DFT-r2SCAN predicts that Ca1 Ge2 Ni1 [Cmcm, #63] has an energy of formation of -0.57 eV/atom.

DFT-r2SCAN predicts that P1 Se4 Th5 [I4/m, #87] has an energy of formation of -1.75 eV/atom.

r2SCAN+rVV10 predicts that Ge1 K2 Mg1 Se4 [I-42m, #121] has an energy of formation of -1.14 eV/atom.

In experiments on MnAl3 (phase not stated), the formation enthalpy is -15.3 kcal/mol (298 K). DFT-r2SCAN gives MnAl3 [Cmcm] an energy of formation of -0.15 eV/atom.

As measured, PbTe (NaCl type, Fm-3m) has a formation enthalpy of -16.5 kcal/mol, or -0.358 eV/atom (298 K). r2SCAN+rVV10 gives PbTe [P63/mmc] an energy of formation of -0.45 eV/atom.

DFT-r2SCAN predicts that Al10 Mg1 O16 [Cm, #8] has an energy of formation of -3.22 eV/atom.

DFT-r2SCAN gives Bi1 Th1 [Fm-3m, #225] an energy of formation of -0.74 eV/atom.

DFT-r2SCAN gives Al1 As3 In2 [I-4m2, #119] an energy of formation of -0.45 eV/atom.

DFT-r2SCAN predicts that MgVO3 [P-1] has an energy of formation of -2.81 eV/atom.

DFT-r2SCAN predicts that alpha-cesium fluorosulfite [Pnma, #62] has an energy of formation of -1.92 eV/atom.

r2SCAN+rVV10 predicts that Te2 Y1 [Immm, #71] has an energy of formation of -1.40 eV/atom.

DFT-r2SCAN gives Co1 F6 Zn1 [R-3, #148] an energy of formation of -2.11 eV/atom.

In the lab, GeO2 (P42/mnm) shows a formation enthalpy of -580.2 kJ/mol (crII, 298.15 K). DFT-r2SCAN gives rutile germanium dioxide [P42/mnm, #136] an energy of formation of -1.82 eV/atom.

DFT-r2SCAN gives Hf2Co [I4/mcm] an energy of formation of -0.21 eV/atom.

DFT-r2SCAN predicts that Fe14AlGe [Pm-3m] has an energy of formation of -0.08 eV/atom.

r2SCAN+rVV10 gives SnSb4Te [P2/m] an energy of formation of 0.01 eV/atom.

DFT-r2SCAN predicts that C4 Nb1 Ti4 [I4/m, #87] has an energy of formation of -0.88 eV/atom.

DFT-HSE06 gives Cu2ZnSiSe4 [Pmn21] an energy of formation of -0.55 eV/atom.

r2SCAN+rVV10 predicts that MgHgF4 [P21/c] has an energy of formation of -2.73 eV/atom.

r2SCAN+rVV10 predicts that Pb4SnTe5 [R-3m] has an energy of formation of -0.45 eV/atom.

DFT-r2SCAN gives PbPr2Ge2S8 [Cc] an energy of formation of -1.24 eV/atom.

r2SCAN+rVV10 predicts that CdMnTe2 [R3m] has an energy of formation of -0.52 eV/atom.

rev-vdW-DF2 predicts that Bi2 Se4 Sr1 [R-3m, #166] has an energy of formation of -0.86 eV/atom.

r2SCAN+U predicts that Ge3 Ni2 O8 [P21/c, #14] has an energy of formation of -1.61 eV/atom.

DFT-r2SCAN predicts that Co1 Ni2 Ta1 [Pmmn, #59] has an energy of formation of -0.26 eV/atom.

DFT-r2SCAN predicts that As2 Co1 Mn2 Rh1 [Pm, #6] has an energy of formation of -0.40 eV/atom.

DFT-r2SCAN predicts that Ag1 Al1 Sn1 Te4 [I-4, #82] has an energy of formation of -0.33 eV/atom.

r2SCAN+rVV10 gives Mn1 S1 Te1 [P3m1, #156] an energy of formation of -0.58 eV/atom.

Experiment gives AuSe (C2/m) a formation enthalpy of -8.361 kJ/mol (powder, 298.15 K, EMF of solid-state galvanic cells). optB86b-vdW gives beta-AuSe [C2/m] an energy of formation of -0.05 eV/atom.

r2SCAN+D4 predicts that C7H7N2SBr [C2/c, #15] has an energy of formation of -0.04 eV/atom.

DFT-r2SCAN gives O3 Ti1 V1 [R-3, #148] an energy of formation of -2.99 eV/atom.

DFT-r2SCAN predicts that SrNiH6 [R-3m] has an energy of formation of -0.24 eV/atom.